First-principles data

Formula & Space group & Case & observed & Method & Remark & Calculated energy band gap [eV] \\
\hline
ordered InAs$_{0.5}$Sb$_{0.5}$ & P3m1, #156 & (11-20) surface plane, t$_{film}$ = 4.5 Å & InAs0.5Sb0.5 (alloy, zinc blende, F-43m): band gap = 0.11 eV (film, 5 K, magneto-infrared transmission) & HSE06 & - & 2.2 \\
MgAu$_2$TiGe$_2$ & R3m, #160 & (11-20) surface plane, t$_{film}$ = 6.4 Å & - & GGA-PBEsol & doubtful: the gap is so narrow that the bands may be crossed or inverted & 0.0 \\
α-Li$_2$O & - & - & band gap = 8.0 eV & GGA-PBE & - & 5.1 \\
LiBiO$_3$ & R-3c, #167 & (11-20) surface plane, t$_{film}$ = 10.8 Å & bulk LiBiO3 (Pccn): optical gap = 1.8 eV (diffuse reflectance) & GGA-PBE & doubtful: the gap is so narrow that the bands may be crossed or inverted & 0.1 \\
BaSrHfTiO6 & Cm & - & - & mBJ & - & 3.4 \\
MnFeS$_2$O$_8$ & C2/m, #12 & - & - & HSE06 & - & 4.2 \\
ordered Sn$_{0.5}$Si$_{0.5}$O$_2$ & Cmmm, #65 & (010) surface plane, t$_{film}$ = 9.7 Å & - & PBE+D3 & - & 0.9 \\
m-GaTe & - & 2D form, 2L & GaTe (C2/m): band gap = 1.67 eV (nanostructure, 4 layers, room-temperature photoluminescence peak) & HSE06@PBE & - & 1.5 \\
InBAlAs3 & Imm2, No. 44 & - & - & revPBE+D3(BJ) & - & 0.3 \\
Hf3CoNiSi3 & Cmc21 & - & - & optB88-vdW & - & 0.0 \\
Cu2ZrP2 & P-3m1 & - & - & revPBE & - & 0.0 \\
Ta3Mo & P4/mmm & - & - & r²SCAN+rVV10 & - & 0.0 \\
Zr$_2$Si$_2$SO$_7$ & Cm, #8 & - & - & r²SCAN & - & 3.3 \\
Ga$_2$AlAs$_3$ & P3m1, #156 & (11-20) surface plane, t$_{film}$ = 10.1 Å & - & PBE+D3 & - & 0.8 \\
Ga$_2$AlP$_3$ & Cc, #9 & - & - & HSE06@PBE & - & 2.3 \\
zinc blende ScN & F-43m, #216 & - & ScN (Fm-3m): band gap = 0.9 eV & PBEsol0 & - & 4.3 \\
β-Sn$_3$N$_4$ & - & (0001) surface plane, t$_{film}$ = 8.6 Å & bulk Sn3N4 (γ, spinel, Fd-3m): band gap = 1.55 eV & HSEsol & - & 1.0 \\
bulk Janus 3R-MoSSe & - & - & MoSSe (Janus 1H monolayer, P3m1): optical gap = 1.75 eV (monolayer, 77 K, photoluminescence) & HSEsol & - & 1.1 \\
SnMoS$_2$Se$_2$ & Cm, #8 & 2D form, thickness 1 layer & - & PBE+D3(BJ) & - & 0.0 \\
ordered Sc$_{0.25}$In$_{0.25}$Ga$_{0.5}$BN$_2$ & C2, #5 & - & - & r²SCAN & - & 3.0 \\
ordered Ga$_{0.5}$Al$_{0.5}$BN$_2$ & P3m1, #156 & (11-20) surface plane, t$_{film}$ = 4.3 Å & - & HSE06@PBE & - & 2.8 \\
GaSn & P6$_3$/mmc, #194 & - & - & GGA-PBE & - & 0.0 \\
ordered Sc$_{0.25}$In$_{0.75}$N & Pm-3m, #221 & - & - & MS2 & - & 0.2 \\
NiAgCu$_4$ & Cm, #8 & (010) surface plane, t$_{film}$ = 7.4 Å & - & RPBE & - & 0.0 \\